Calculated properties

Compound, Space group, System, Functional, Remark, Result, expt.
CdHg2ZnS4, Amm2, +1.5% (100) biaxial strain, Stillinger-Weber (force field), -, strain energy 4.017 meV per atom; average of the two in-plane principal stresses (tension taken as positive) 1.774 GPa, -
Pb2BiNbO6, Pmm2, -, GGA-PBE, -, "theoretical direct gap E_g,dir 1.565 eV", -
Sr2HfNbO6, P4/m, -, GGA-PBEsol, -, heat of formation -3.21 eV atom⁻¹, -
Al4C2Si, R3m, -, GGA-PBE, -, cell length a 3.205 Å; lattice parameter c 33.66 Å; crystallographic density D_x 2.662 g/cm³; mean NN distance 2.146 Å, -
W2F5, Imma, -, GGA-PBE, "doubtful: the cells may be in different spin or electronic states, so their differences needn't come from the stated change", cell volume per atom 18.3 Å^3/atom, -
TiGe3O8, Cmmm, -, MACE-MPA-0 (machine-learned potential), -, cell volume per atom 9.9 Å^3/atom, -
La2Se2HI, Pmm2, -1% (100) biaxial strain, PET-OMat-S (machine-learned potential), -, cell volume per atom 28.4 Å^3/atom, -
lonsdaleite (carbon), -, -, GGA-PBEsol, -, average electron effective mass 0.37 mₑ, "C (diamond, Fd-3m): electron mass 0.386 m_e (single crystal, conductivity, time-resolved cyclotron resonance)"
InAl2GaSe6, -, "sheet, both in-plane lattice constants changed by +2.4%", PET-OMat-S (machine-learned potential), -, strain energy 9.204 meV per atom; mean normal membrane stress (tension positive) 2.071 N/m, -
AlVAs2I2, Cm, -4.5% uniaxial strain along [010], PBE+D3(BJ), -, longest As–neighbour distance in the first coordination sphere 2.585 Å; average lateral strain 0.101 %, -
InGaO3, R32, -, GGA-PBE, -, cell volume per atom 11.6 Å^3/atom, InGaO3 (P63/mmc): volume 11.42 Å³/atom (diffraction)
CoTe, P63/mmc, -, PET-OMat-S (machine-learned potential), -, cell volume per atom 17.5 Å^3/atom, -
Cd3MgCu2O6, P31m, -, r2SCAN+rVV10, -, total magnetic moment per atom 0.17 μB/atom, -
Rb4TiPtH12, P-3m1, -, GGA-PBEsol, -, heat of formation -0.20 eV atom⁻¹, -
zinc-blende molybdenum mononitride, -, -, LDA, doubtful: it includes the strain energy of another functional's geometry, energy difference ΔE with respect to the P63mc phase 434.6 meV per atom, -
Ba2SrTi3O9, Pm, +1.2% (001) biaxial strain, MACE-MPA-0+D3(BJ) (machine-learned potential), -, strain energy 2.219 meV per atom; average of the two in-plane principal stresses (tension taken as positive) 2.139 GPa, -
InGaP2, P3m1, -, GGA-PBEsol, -, Debye temperature derived from elastic moduli 345.9 K, -
ordered Si1.5Ge1.5N4, C2, -, r²SCAN, doubtful, directionally averaged hole effective mass (harmonic mean) 1.389 mₑ, -
Ni2CuSn, F-43m, at p = 1.5 GPa, r2SCAN+rVV10, -, DOS near E_F (about ±0.2 eV) 0.520 states/eV per atom; average Fermi velocity 6.555 10⁵ m/s, -
1:2 ordered perovskite barium magnesium niobate, -, -, r²SCAN, -, cell volume per atom 13.7 Å^3/atom, volume 13.64 Å³/atom (diffraction)
LaYH2O4, Pm, -, GGA-PBE, -, theoretical energy gap 4.02 eV, -
Cd2SnGeO6, R3, -, GGA-PBEsol, -, compression modulus 169 GPa, -
Sr2CoMnO5, Ima2, -, r²SCAN, -, maximum local spin moment 3.690 μB, -
AuCu3Sn4, C2, -0.5% (001) biaxial strain, LDA, -, cell volume per atom 18.7 Å^3/atom, -
L10 iron platinum, -, -, GGA-PBE, -, cell length a 2.726 Å; lattice parameter c 3.767 Å; crystallographic density D_x 14.89 g/cm³; mean NN distance 2.695 Å, "a = 2.72, c = 3.72 Å (tetragonal, primitive tetragonal cell, X-ray powder diffraction); FePt (tetraferroplatinum, tetragonal, P4/mmm): density 15.16 g/cm³"
ordered Sc0.5Ga0.5N, Pmc21, -, LDA, doubtful: it includes the strain energy of another functional's geometry, heat of formation -1.52 eV atom⁻¹, -
Mg2SnGeN4, Pc, "(001) in-plane biaxial strain of +2%, no out-of-plane cell relaxation", HSE06@PBE, -, "theoretical direct gap E_g,dir 2.777 eV", -
Ni9Pt2Pd, P4/mmm, -, LDA, -, DOS near E_F (about ±0.4 eV) 1.585 states/eV per atom; spin polarization near the Fermi level -57.30 %; maximum local spin moment 0.707 μB, -
rubidium fluoride (RbF), Fm-3m, "under uniaxial strain of +2% in the [110] direction, other dimensions fixed", LDA, -, mean NN distance 2.734 Å; d_min(F–first shell) 2.734 Å; longest F–neighbour distance in the first coordination sphere 2.761 Å, -
K2CdHgBr6, P4/mmm, at p = 4.5 GPa, GGA-PBEsol, -, DOS near E_F (about ±0.2 eV) 0.052 states/eV per atom, -
YSc2AlN4, Cm, -0.75% biaxial strain in the (100) plane, GGA-PBEsol, -, "theoretical direct gap E_g,dir 1.221 eV", -
ordered Hf0.4Zr0.6O2, R-3m, -, r²SCAN, -, theoretical energy gap 3.88 eV, -